Computed values

Li2BaNb2O7 in I4/mmm was studied in LDA, where its volume per atom equals 11.6 Å³ per atom. CoNi7 in Fm-3m was studied in r2SCAN, where its formation energy per atom equals 0.00 eV/atom. intermetallic CaPt₂ZnGa in #129 was studied in r2SCAN, where its density of states within about 0.2 eV of the Fermi energy equals 0.348 states/eV per atom, its polycrystalline shear modulus in the Voigt-Reuss-Hill approximation equals 32.70 GPa, its E_VRH equals 89.72 GPa, its C11 equals 144.0 GPa, its C12 equals 92.23 GPa and its C13 equals 103.5 GPa. intermetallic MoAu₅ in #65 was studied in WC (remark: not the ground state), where its net spin moment equals 0.35 μB/atom. ScCu2GeP in I4mm (on the lattice of YCu2GeP) was studied in HSE06, where its theoretical E_gap equals 0.00 eV. In2Ga2Te3Se3 in Cm (on the lattice of In2Ga2Te3S3) was studied in evGW@r2SCAN, where its theoretical min. direct gap equals 1.373 eV. the palladium niobium oxide PdNb₂O₆ in #12 was studied in r2SCAN (remark: doubtful), where its electron effective mass m* equals 1.68 m0. the lanthanum zinc iridium oxide La₂ZnIrO₆ in #14 (at 7.5 GPa) was studied in PBEsol, where its net spin moment equals 0.09 μB/atom. Within v2-sregTM, intermetallic WCoPt₂ in #123 (remark: not the ground state) is found to have a net spin moment of 0.44 μB/atom. Within PBEsol, RhPtAl2 in P4/mmm is found to have a lowest zone-centre optic mode frequency (negative when imaginary) of 90.78 1/cm, a reflectance R at λ = 589 nm of 41.16 %, an index of refraction n for 589 nm light of 2.317, an optical extinction coefficient at a wavelength of 589 nm of 2.179, an index of refraction n for 193 nm light of 2.365 and an optical extinction coefficient at a wavelength of 193 nm of 1.738. the rubidium zinc indium chloride RbZnInCl₆ in #149 was studied in PBEsol+D3, where its formation energy per atom equals -1.51 eV/atom. Within B1WC, caesium hexafluoromanganate(IV) in #164 (-2% biaxial strain in the (0001) plane) is found to have a net spin moment of 0.33 μB/atom. Within MACE-MPA-0 (machine-learned potential), Ba₅As₂OSe in #123 is found to have a C44 of 15.96 GPa, a Poisson's ratio (Voigt–Reuss–Hill average) of 0.268, a longitudinal sound velocity vl (polycrystalline) of 3.631 km s⁻¹, an aggregate shear-wave velocity VS of 2.044 km s⁻¹ and a Debye characteristic temperature from elastic data of 206.4 K. Within LDA, Ti₃VC₂P₂ in #156 is found to have a density of states within about 0.4 eV of the Fermi energy of 0.483 states/eV per atom. Within PBEsol, ScSiGe in #63 (remark: without LO-TO splitting) is found to have a highest Γ-point phonon frequency of 336 1/cm. Mo4S2Se5Te in P3m1 was studied in rev-vdW-DF2, where its formation energy per atom equals -0.69 eV/atom. Within HSE06, Ge₂ZrSnO₆ in #123 is found to have a volumetric mass density of 5.634 g/cm^3, a mean nearest-neighbour (NN) spacing of 2.174 Å, a unit cell dimension a of 4.064 Å, a length of lattice vector c of 8.053 Å and an average distance from the Ge site to its 12 nearest neighbors of 2.865 Å. Ti₄AuAsP₂ in #187 was studied in PBEsol, where its volume per atom equals 16.2 Å³ per atom. ordered CdS₀.₂Se₀.₂Te₀.₆ in #8 was studied in PET-OMat-S (machine-learned potential), where its lowest zone-centre optic mode frequency (negative when imaginary) equals 29.69 1/cm. Pb3HgS2Se2 in R3m was studied in r2SCAN, where its theoretical E_gap equals 0.82 eV. Within r2SCAN+rVV10, the calcium chromium phosphide Ca₂CrP₃ in #2 (-1% biaxial strain in the (001) plane) is found to have a volume per atom of 19.8 Å³ per atom. Ge₆Se₅Te in #12 (-3% biaxial strain in the (010) plane, other dimensions held) was studied in r2SCAN, where its mean nearest-neighbour (NN) spacing equals 2.691 Å, its distance from germanium to the closest atom in its first coordination shell equals 2.643 Å and its largest Ge–ligand distance in the first coordination shell equals 2.986 Å. the cesium cobalt sulfide CsCoS₂ in #160 was studied in PBEsol+SOC, where its theoretical min. direct gap equals 0.798 eV. Within r2SCAN, hexagonal La2O3 in P-3m1 (+3% shear strain between [1-100] and [0001]) (remark: doubtful) is found to have a harmonic average of the effective mass of holes over crystal directions of 1.625 m0. PbHgSe2 in R-3m was studied in HSE06 (remark: doubtful: it includes the strain energy of another functional's geometry), where its formation energy per atom equals -0.34 eV/atom. Within WC, intermetallic Pd₂Pb in #194 is found to have a density of states within about 0.2 eV of the Fermi energy of 0.511 states/eV per atom. Within optPBE-vdW, La3Pt2Ge2 in Immm is found to have a formation energy per atom of -1.01 eV/atom. Within MACE-MPA-0 (machine-learned potential), Mg₂La₂Sb₂C in #139 (remark: without LO-TO splitting) is found to have a highest Γ-point phonon frequency of 321 1/cm. When Re (phase not stated) is measured, the band gap is 0 eV (a metal, no gap). Within LDA, rhenium in #194 is found to have a theoretical E_gap of 0.00 eV. Experimentally, C7H10N2O2 (P-1) at ambient pressure has a volume of 9.08 Å³/atom (diffraction). C7H10N2O2 in P-1 (at 4 GPa) was studied in r2SCAN+rVV10, where its volume per atom equals 6.9 Å³ per atom. As measured, CoNi (alloy, Fm-3m) at ambient pressure has a saturation moment per atom of 1.235 μB (magnetic induction). Within PBEsol+SOC, intermetallic CoNi in #51 (at 5 GPa) is found to have a net spin moment of 1.17 μB/atom. Within PET-OMat-S (machine-learned potential), the potassium zinc arsenide KZn₄As₃ in #123 is found to have a formation energy per atom of -0.29 eV/atom.